Computed values

Task: estimate the PBE result for ordered Ge₂.₅Sn₀.₅N₄ [#6].
Answer: V/N 13 A^3/atom

Q: What does PBE give for ordered Ge₀.₅Si₀.₅O₂ [#9] ((001) biaxial strain, ε = -1.6%)?
A: The V/N is 16 A^3/atom.

Q: What does LDA give for AlBN₂ [#12]?
A: The V/N is 10 A^3/atom.

In experiments on unstrained Ta2C (P-3m1), the volume is 13.77 Å³/atom (293 K, diffraction).
Task: estimate the PBEsol result for alpha-tantalum hemicarbide [#164] ((0001) biaxial strain, ε = -0.5%).
Answer: V/N 14 A^3/atom

Experimentally, Zn2CaSb2 (P-3m1) at ambient pressure has a volume of 25.50 Å³/atom (diffraction).
Q: What does PET-OMat-S (machine-learned potential) give for Zn₂CaSb₂ [#164] (at 6 gigapascals)?
A: The V/N is 23 A^3/atom.

Q: What does PBEsol give for PbSi5N8 [R-3m]?
A: The V/N is 9 A^3/atom.

As measured, Au3Y3Sb4 (I-43d) has a volume of 23.66 Å³/atom (diffraction).
Task: estimate the PBEsol result for Au₃Y₃Sb₄ [#220].
Answer: V/N 24 A^3/atom

Q: What does r²SCAN+D3(BJ) give for Te₅Se₇ [#1] ((001) biaxial strain, ε = -2%) (remark: doubtful: it relaxed to a cell whose proportions differ from the given one's by over 8%)?
A: The V/N is 30 A^3/atom.

Task: estimate the PBEsol result for Nb₂TaP₃ [#65].
Answer: V/N 16 A^3/atom

Q: What does PBE give for NiTi₃O₆ [#146]?
A: The V/N is 10 A^3/atom.

Experimentally, unstrained ScAlO3 (Pnma) has a volume of 9.30 Å³/atom (diffraction).
Task: estimate the SevenNet-l3i5 (machine-learned potential) result for scandium aluminate [#8] (-2.4% [001] uniaxial strain).
Answer: V/N 11 A^3/atom

Task: estimate the LDA result for SnSSe [P63mc] (+1.6% biaxial strain in the (0001) plane).
Answer: V/N 23 A^3/atom

Task: estimate the PET-OMat-S+D3(BJ) (machine-learned potential) result for ordered GaSe₀.₅S₀.₅ [#156] (-1% [112̄0] uniaxial strain).
Answer: V/N 23 A^3/atom

Q: What does LDA give for ordered Sn₀.₅Si₀.₁₂₅Ge₀.₃₇₅ [#156] ((0001) biaxial strain, ε = +1.5%)?
A: The V/N is 28 A^3/atom.

Q: What does PBEsol give for SrHfO3 [Pm-3m] (at 20 GPa)?
A: The V/N is 13 A^3/atom.

Task: estimate the r2SCAN result for MoVN2 [Pmm2].
Answer: V/N 9 A^3/atom

Task: estimate the PET-OMAD-S (machine-learned potential) result for Mg4As2O9 [P-3c1] (-2.4% biaxial strain in the (0001) plane).
Answer: V/N 10 A^3/atom

Task: estimate the MACE-MPA-0 (machine-learned potential) result for Ni₄Fe₃Mn [#139] (+1.5% [001] uniaxial strain).
Answer: V/N 11 A^3/atom

Task: estimate the PBEsol result for MoNbN₂ [#164].
Answer: V/N 10 A^3/atom

Q: What does SevenNet-0 (machine-learned potential) give for Ta5CO4 [R-3m] (at 3 GPa)?
A: The V/N is 11 A^3/atom.

Q: What does CHGNet 0.3.0 (machine-learned potential) give for CdMnTe2 [Cmmm] (+2% biaxial strain in the (100) plane)?
A: The V/N is 27 A^3/atom.

Q: What does PBE+D3(BJ) give for Ga₃InSe₂S₂ [#156] (-1.5% [11̄00] uniaxial strain)?
A: The V/N is 24 A^3/atom.

Task: estimate the LDA result for ScZrRu3Ni3 [P-4m2] (at 2.5 GPa).
Answer: V/N 13 A^3/atom

Task: estimate the rev-vdW-DF2 result for gold(I) fluoride [#139].
Answer: V/N 16 A^3/atom